formula	space group	system	method	remark	result	observed
MgAg2TiSe4	I-4	-	r2SCAN	-	formation energy per atom -0.85 eV atom⁻¹	-
Sc3Pd2Al2Ga2	Pm	-	r2SCAN	-	D(E) averaged from about 0.4 eV below to about 0.4 eV above E<sub>F</sub> 0.536 states/eV per atom	-
Au<sub>3</sub>Pt	P-6m2, hexagonal	cobalt-for-platinum substitution (CoPt), 1 in every 9 substituted	HSE06	doubtful: the run may have ended in a false, metastable or unconverged electronic or spin state	degree of spin polarisation around E<sub>F</sub> -4.66 %; total spin magnetic moment of the cell 3.626 μ_B; largest on-site spin moment 2.452 μ_B	-
Au3Ag4	-	(001) film, about 12 Å thick	PBEsol	doubtful	D(E) averaged from about 0.2 eV below to about 0.2 eV above E<sub>F</sub> 0.254 states/eV per atom	-
ordered GaP<sub>0.4</sub>Sb<sub>0.6</sub>	Imm2, orthorhombic	-	HSE06	-	computed lowest direct bandgap 0.799 eV	GaP0.4Sb0.6 (alloy, zinc blende, F-43m): band gap 1.04 eV (film, 300 K, spectroscopic ellipsometry)
AlCoCuNi(110) slab	F-43m, cubic	7.9-Å-thick slab	SCAN+rVV10	doubtful: it includes the strain energy of another functional's geometry	specific surface energy 1.94 J/m^2	-
AuCu<sub>2</sub>	I4/mmm, tetragonal	-	HISS+SOC	-	computed band gap E<sub>g</sub> 0.00 eV	-
Ba2SrGa	P4/mmm	(110) surface, 8.7 Å film	PET-OMAD-S (machine-learned potential)	-	specific surface energy 0.32 J/m^2	-
WSi	-	(101) film, about 11 Å thick, with Ge for the outermost Si	HSE06	-	workfunction 4.59 eV	-
Au<sub>2</sub>Cu<sub>2</sub>SbSn(100) slab	I4mm, tetragonal	4.2-Å-thick slab	r²SCAN+D3(BJ)-ATM+SOC	-	workfunction 4.17 eV	-
Br<sub>2</sub>Cl<sub>4</sub>HOs	C2/m, monoclinic	-	r²SCAN+D3(BJ)	-	atomic volume 24.6 Å^3/atom	-
La3VAlS7	P63	-	LDA	not the ground state; doubtful: the moment doesn't fit the electron count, so bands are partly filled on this k-mesh	largest on-site spin moment 2.350 μ_B	-
CrLa<sub>2</sub>O<sub>6</sub>	C2/c, monoclinic	fluorine-for-oxygen substitution (FO) (site 3 of 3), 1 in every 24 substituted	SOGGA	-	total spin magnetic moment of the cell 0.999 μ_B; largest on-site spin moment 0.700 μ_B	-
La2CoPtO6	P21/c	-	HSE06	-	magnetic moment 0.30 μB/atom	-
tetragonal S<sub>2</sub>Si	-	manganese-for-silicon substitution (MnSi), 1 in every 8 substituted	BLYP	-	total spin magnetic moment of the cell 3.001 μ_B; largest on-site spin moment 2.740 μ_B	-
NaAlP2S6	Fdd2	-	HSE06	-	computed widest band gap in the vicinity of the Fermi level 3.734 eV; computed E<sub>LUMO</sub> − E<sub>HOMO</sub> 3.734 eV	-
Al<sub>5</sub>InP<sub>6</sub>	C222, orthorhombic	neutral aluminum vacancy defect (VAl) (site 3 of 3), supercell size: 24 atoms	r2SCAN	-	average outward breathing displacement of the defect's nearest neighbours 0.006 Å; maximum host-atom displacement Δr<sub>max</sub> 0.069 Å	-
BaTa2O6	C2/m	Mo substituting for Ta, 1 in 12	r2SCAN	-	ΔE<sub>sub</sub> 3.97 eV	-
KN3	R-3m	(10-10) surface, 10.7 Å film	PBEsol	-	specific surface energy 0.32 J/m^2	-
FeGaNi<sub>6</sub>	P4/mmm, tetragonal	-	PBEsol	-	magnetic moment 0.66 μB/atom	-
Fe<sub>2</sub>Ni<sub>5</sub>Pd<sub>4</sub>	C2/m, monoclinic	-	PBEsol	-	magnetic moment 0.93 μB/atom	-
AsGaIn<sub>2</sub>Sb<sub>2</sub>	F222, orthorhombic	-	LDA	-	D(E) averaged from about 0.4 eV below to about 0.4 eV above E<sub>F</sub> 0.427 states/eV per atom	-
Al<sub>6</sub>Cu<sub>5</sub>Rh(010) slab	Cmmm, orthorhombic	18.9-Å-thick slab	optB88-vdW	-	D(E) averaged from about 0.2 eV below to about 0.2 eV above E<sub>F</sub> 0.242 states/eV per atom	-
MoVS3Se	Pmm2	neutral Mo-on-V antisite (next to 2 S and 4 Se), 24-atom cell	r²SCAN+D3(BJ)	-	average outward breathing displacement of the defect's nearest neighbours 0.048 Å; maximum host-atom displacement Δr<sub>max</sub> 0.058 Å	-